{"compound": "In₂GaAl₂N₅", "space_group": "R3m", "method": "DFT-PBEsol", "average volume per atom [A^3/atom]": 12.6}
{"compound": "Y₂CdP₂Br₂", "space_group": "R3m", "system": "biaxially strained by +0.75% in the (0001) plane", "method": "DFT-HSE06", "calculated min. direct gap [eV]": 1.271}
{"compound": "HfTiO4", "space_group": "Pmmn", "system": "at 8 GPa", "lab value": "HfTiO4 (orthorhombic, Pbcn): optical gap 3.42 eV (nanostructure, nanocrystalline sputtered film, allowed indirect transition, optical transmission)", "method": "optB88-vdW", "calculated electronic band gap [eV]": 2.26}
{"compound": "PtCoGe", "space_group": "F4̄3m", "method": "DFT-PBEsol", "mass density [g/cc]": 12.35, "mean nearest-neighbour distance [angstrom]": 2.425, "lattice parameter along the a axis [angstrom]": 5.601, "average Co-site bond length (8 nearest neighbors) [angstrom]": 2.613}
{"compound": "ScBi₂AlO₆", "space_group": "R3", "system": "biaxially strained by +2% in the (0001) plane", "method": "DFT-PBE", "average volume per atom [A^3/atom]": 13.2}
{"compound": "Al5NP4", "space_group": "Imm2", "system": "+1.6% uniaxial strain along [010]", "method": "PET-OMAD-S (machine-learned potential)", "average volume per atom [A^3/atom]": 18.0}
{"compound": "A15 V3Si", "space_group": "Pm-3n", "system": "+2% biaxial strain in the (001) plane", "lab value": "unstrained V3Si (Pm-3n): band gap 0 eV (a metal, no gap)", "method": "PW91", "calculated electronic band gap [eV]": 0.00}
{"compound": "SrCaPI", "space_group": "Pmm2", "system": "at p = 4.5 GPa", "method": "DFT-PBEsol", "remark": "without LO-TO splitting", "ω_max(Γ) [cm⁻¹]": 352}
{"compound": "LaGaO₃", "space_group": "Pm3̄m", "system": "at p = 6 GPa", "lab value": "LaGaO3 (perovskite, Pnma) at ambient pressure: density 7.208 g/cm³ (from unit-cell volume)", "method": "DFT-PBEsol", "lattice parameter along the a axis [angstrom]": 3.831, "mass density [g/cc]": 7.581, "mean nearest-neighbour distance [angstrom]": 2.074, "smallest first-neighbour distance of gallium [angstrom]": 1.915, "first-shell Ga bond distance (max.) [angstrom]": 1.915, "volumetric change [%]": -2.850}
{"compound": "YAlN₂", "space_group": "R3̄m", "method": "RPBE", "average volume per atom [A^3/atom]": 11.8}
{"compound": "ordered ZnSe₀.₅S₀.₅", "space_group": "P4̄m2", "system": "biaxially strained by -1% in the (001) plane", "method": "GW (G0W0 from PBE)", "calculated electronic band gap [eV]": 2.69}
{"compound": "Ti₃Nb₂Ru₅", "space_group": "P2/m", "system": "+0.8% [100] uniaxial strain", "method": "MACE-MPA-0 (machine-learned potential)", "total energy per atom referenced to zero strain [meV atom⁻¹]": 0.574, "uniaxial stress σ (positive in tension) [GPa]": 1.513}
{"compound": "ScNbO₄", "space_group": "Cmmm", "method": "DFT-PBE", "average volume per atom [A^3/atom]": 12.1}
{"compound": "thortveitite (Sc₂Si₂O₇)", "space_group": "C2/m", "system": "biaxially strained by +1% in the (001) plane", "method": "DFT-PBEsol", "conduction-band effective mass [m_e]": 2.00}
{"compound": "TaSiC₂", "space_group": "P6₃mc", "method": "optB88-vdW", "remark": "doubtful: it includes the strain energy of another functional's geometry", "E_form [eV per atom]": -0.06}
{"compound": "LiAg₃Cl₄", "space_group": "C2/m", "method": "DFT-PBE", "average volume per atom [A^3/atom]": 21.0}
{"compound": "stumpflite (PtSb)", "system": "relaxed from P63/mmc", "lab value": "band gap 0 eV (B8_1, a metal, no gap)", "method": "DFT (LDA)", "calculated electronic band gap [eV]": 0.00}
{"compound": "NaSr₂AsI₂", "space_group": "P6̄m2", "method": "PET-MAD-S 1.6 (machine-learned potential)", "E_form [eV per atom]": -1.61}
{"compound": "HfMo₃N₄", "space_group": "P4/mmm", "method": "rSCAN", "calculated electronic band gap [eV]": 0.00}
{"compound": "Ag₂Al₂SeS₃", "space_group": "C2", "system": "biaxially strained by +3% in the (001) plane", "method": "DFT-PBEsol", "lattice parameter along the a axis [angstrom]": 12.33, "b-axis length [angstrom]": 5.827, "lattice constant c [angstrom]": 5.551, "mass density [g/cc]": 4.210, "mean nearest-neighbour distance [angstrom]": 2.355, "smallest first-neighbour distance of silver [angstrom]": 2.508}
{"compound": "α-MgCl₂", "space_group": "R3̄m", "system": "at p = 1 GPa", "lab value": "MgCl2 (R-3m) at ambient pressure: volume 21.88 Å³/atom (diffraction)", "method": "BLYP+D3(BJ)", "average volume per atom [A^3/atom]": 21.0}
{"compound": "Sr₂BN₂Br", "space_group": "R3̄m", "system": "biaxially strained by -3% in the (0001) plane", "method": "revPBE+D3(BJ)", "conduction-band effective mass [m_e]": 0.39}
{"compound": "TiCu", "space_group": "P6̄m2", "system": "at p = 1.5 GPa", "method": "DFT-r2SCAN", "density of electronic states g(E) within roughly 0.2 eV on either side of the Fermi level [states/eV per atom]": 1.078, "average Fermi velocity [10⁵ m/s]": 2.954}
{"compound": "RhCuAl₄", "space_group": "P4/mmm", "method": "DFT-r2SCAN", "average volume per atom [A^3/atom]": 16.4}
{"compound": "V₂IrNiSi₂", "space_group": "R3m", "system": "using the V₂CoNiSi₂ cell parameters", "method": "SCAN", "density of electronic states g(E) within roughly 0.2 eV on either side of the Fermi level [states/eV per atom]": 0.579, "spin polarization near the Fermi level [%]": 95.52, "largest local spin magnetic moment μ_spin [μB]": 0.907}
{"compound": "NbVGa₆", "space_group": "C2/m", "system": "[100], [010] shear strain component = +6.75%", "method": "DFT-PBE", "density of electronic states g(E) within roughly 0.2 eV on either side of the Fermi level [states/eV per atom]": 0.201}
{"compound": "Mn₃Fe₃Ni₄", "space_group": "P4/mmm", "method": "MEAM (force field)", "lowest zone-center optical phonon frequency (negative if imaginary) [cm⁻¹]": 50.92}
{"compound": "ordered WS₀.₂₅Se₁.₇₅", "space_group": "P3m1", "method": "PBE+D3(BJ)", "lattice parameter along the a axis [angstrom]": 3.264, "lattice constant c [angstrom]": 25.41, "mass density [g/cc]": 9.350, "mean nearest-neighbour distance [angstrom]": 2.515}
{"compound": "cubic double perovskite Ba₂YNbO₆", "lab value": "band gap 3.8 eV (powder, diffuse reflectance)", "method": "PBE0", "calculated min. direct gap [eV]": 5.151}
{"compound": "MgCdSn2P4", "space_group": "I-4", "method": "DFT-PBEsol", "lattice parameter along the a axis [angstrom]": 5.890, "lattice constant c [angstrom]": 11.50, "mass density [g/cc]": 4.145, "mean nearest-neighbour distance [angstrom]": 2.524, "smallest first-neighbour distance of cadmium [angstrom]": 2.557, "first-shell Cd bond distance (max.) [angstrom]": 2.557}
{"compound": "CaCuP", "space_group": "P63/mmc", "system": "-0.5% biaxial strain in the (0001) plane", "method": "vdW-DF-cx", "density of electronic states g(E) within roughly 0.2 eV on either side of the Fermi level [states/eV per atom]": 0.155}
{"compound": "seifertite (SiO₂)", "lab value": "SiO2 (amorphous, fused quartz): static permittivity 3.9 (at 1 MHz)", "method": "DFT-PBE", "static dielectric constant ε0": 11.6}